Computed values

compound, space group, system, method, remark, highest zone-center phonon [cm-1], experiment
LaRu2Ga3, No. 191, -, PET-MAD-S 1.6 (machine-learned potential), without LO-TO splitting, 243, -
wurtzite magnesium telluride, -, shear strain of +1.5% between the [11-20] and [1-100] directions, PBEsol, without LO-TO splitting, 260, -
Cu2MgGeS2Te2, No. 42, -, PBEsol, without LO-TO splitting, 318, -
CsCl-type potassium hydride, No. 221, biaxially strained by -2.4% in the (001) plane, r2SCAN, without LO-TO splitting, 484, -
FeSi2, P4/mmm, -1.6% biaxial strain in the (001) plane, r2SCAN, without LO-TO splitting, 559, -
IrPtGe4, No. 123, -, PBEsol, without LO-TO splitting, 227, -
CdCoS2, No. 115, -, LDA, not the ground state; doubtful: it relaxed to a cell whose proportions differ from the given one's by over 8%; without LO-TO splitting, 321, -
Sr2Na2NiO2Se2, I4/mmm, -, r2SCAN, doubtful; without LO-TO splitting, 419, -
Cs3CuF6, No. 2, -, HSE06, without LO-TO splitting, 491, -
delafossite PdCoO2, No. 166, "+1.5% strain along the [1-100] axis, no transverse cell relaxation", HSE06, without LO-TO splitting, 744, "unstrained PdCoO2 (delafossite, R-3m): highest zone-centre phonon 730 cm⁻¹ (single crystal)"
Cd3ZnS2Se2, No. 160, -, PBEsol, without LO-TO splitting, 312, -
BiY3Se6, Pm, -, r2SCAN+D3(BJ), without LO-TO splitting, 224, -